First-principles data

Compound & Symmetry & Case & Theory & Result & measured \\
\hline
In3Te2S & I4/mmm & - & LDA & DOS within ~0.2 eV of E$_F$ 0.449 states/eV per atom & - \\
orthorhombic TiSi & No. 65 & -0.8% uniaxial deformation along [001] & r2SCAN & DOS within ~0.2 eV of E$_F$ 0.548 states/eV per atom & - \\
rock-salt HfN & No. 225 & (001) in-plane biaxial strain of -2.4%, no out-of-plane cell relaxation & r2SCAN & DOS within ~0.2 eV of E$_F$ 0.282 states/eV per atom; average Fermi velocity 11.46 10⁵ m/s; E$_{strain}$ 33.04 meV atom⁻¹; average in-plane stress (tensile positive) -20.44 GPa & - \\
FeNi5 & P-3m1 & at 4 GPa & WC & DOS within ~0.2 eV of E$_F$ 1.350 states/eV per atom; spin polarization P close to the Fermi level -74.40 %; maximum local spin moment 2.587 μ_B & - \\
hexagonal TaP & No. 187 & - & PBEsol & DOS within ~0.2 eV of E$_F$ 0.145 states/eV per atom; isotropically averaged Drude plasma energy 2.127 eV; basal-plane Drude plasma energy ħω_p 1.904 eV; ħω_p,c 2.514 eV; ⟨ρλ⟩ (orientational average) 51.07 10⁻¹⁶ Ω m²; ab-plane ρ × λ 59.59 10⁻¹⁶ Ω m² & - \\
ZrVMoSi6 & P2 & - & rev-vdW-DF2 & DOS within ~0.2 eV of E$_F$ 0.365 states/eV per atom & - \\
tetragonal Al$_2$Cu & No. 140 & at p = 9 GPa & PBEsol & DOS within ~0.2 eV of E$_F$ 0.325 states/eV per atom; enthalpy relative to the I4/mmm phase -63.11 meV atom⁻¹ & - \\
Mn2CoPdGe2 & P-6m2 & - & PBE & DOS within ~0.2 eV of E$_F$ 0.735 states/eV per atom; spin polarization P close to the Fermi level -17.52 %; maximum local spin moment 2.869 μ_B & - \\
rhombohedral Ge$_2$BiInTe$_5$ & No. 160 & - & r2SCAN+rVV10 & DOS within ~0.2 eV of E$_F$ 0.229 states/eV per atom & - \\
orthorhombic FeNiB$_2$ & No. 38 & - & LDA & DOS within ~0.2 eV of E$_F$ 0.518 states/eV per atom; average Fermi velocity 2.557 10⁵ m/s; spin polarization P close to the Fermi level -3.57 %; maximum local spin moment 0.694 μ_B & - \\
RuNiGe4 & R-3m & +2% biaxial strain in the (10-10) plane, other dimensions held & PBEsol & DOS within ~0.2 eV of E$_F$ 0.515 states/eV per atom; E$_{strain}$ 10.36 meV atom⁻¹; average in-plane stress (tensile positive) 5.301 GPa & - \\
ordered PdPtSe$_{0.5}$S$_{0.5}$Te & P3m1 & - & PBEsol & DOS within ~0.2 eV of E$_F$ 0.513 states/eV per atom & - \\
tetragonal HfVO$_4$ & No. 119 & initial space group I$\bar{4}$m2 & PBEsol & DOS within ~0.2 eV of E$_F$ 0.553 states/eV per atom; spin polarization P close to the Fermi level 94.20 %; maximum local spin moment 0.993 μ_B & - \\
hexagonal Mn$_3$Ir & No. 194 & - & PBEsol & DOS within ~0.2 eV of E$_F$ 1.099 states/eV per atom & - \\
orthorhombic Nb$_3$Zn & No. 25 & - & PBE & DOS within ~0.2 eV of E$_F$ 1.030 states/eV per atom; average Fermi velocity 2.932 10⁵ m/s & - \\
orthorhombic LiSb$_2$ & No. 63 & (100)-plane biaxial strain: +0.75% & r2SCAN+D3(BJ) & DOS within ~0.2 eV of E$_F$ 0.314 states/eV per atom & - \\
orthorhombic ScNbH$_2$ & No. 47 & (100) in-plane biaxial strain of +3.6%, no out-of-plane cell relaxation & r2SCAN & DOS within ~0.2 eV of E$_F$ 0.388 states/eV per atom & - \\
face-centered cubic Rh & - & - & WC & DOS within ~0.2 eV of E$_F$ 1.296 states/eV per atom; average Fermi velocity 6.115 10⁵ m/s; G$_{VRH}$ 166.3 GPa; VRH Young's modulus 418.7 GPa; c$_{11}$ 451.7 GPa; c$_{12}$ 208.3 GPa & shear modulus 150 GPa (298 K), Young's modulus 379 GPa (fcc), C11 413 GPa (fcc, 300 K), C12 193.5 GPa (single crystal, 300 K) \\
TaNbW2 & P2/m & -2% biaxial strain in the (001) plane & PBEsol & DOS within ~0.2 eV of E$_F$ 0.641 states/eV per atom; E$_{strain}$ 13.55 meV atom⁻¹; average in-plane stress (tensile positive) -6.682 GPa & - \\
trigonal TiMoCN & No. 156 & in the unit cell of ZrMoCN & vdW-DF2 & DOS within ~0.2 eV of E$_F$ 0.573 states/eV per atom; average Fermi velocity 2.556 10⁵ m/s & - \\
rock-salt CdTe & Fm-3m & - & r2SCAN & DOS within ~0.2 eV of E$_F$ 0.334 states/eV per atom; average Fermi velocity 5.200 10⁵ m/s & - \\
hexagonal MoReS$_4$ & No. 187 & at p = 4 GPa & WC & DOS within ~0.2 eV of E$_F$ 0.470 states/eV per atom & - \\
hexagonal PdNi$_2$ & No. 194 & - & PBE & DOS within ~0.2 eV of E$_F$ 1.954 states/eV per atom; spin polarization P close to the Fermi level -76.53 %; maximum local spin moment 0.771 μ_B & - \\
hexagonal Tl & No. 194 & (0001)-plane biaxial strain: -0.5% & PW91 & DOS within ~0.2 eV of E$_F$ 0.439 states/eV per atom; average Fermi velocity 10.84 10⁵ m/s; E$_{strain}$ 0.415 meV atom⁻¹; average in-plane stress (tensile positive) -0.246 GPa & - \\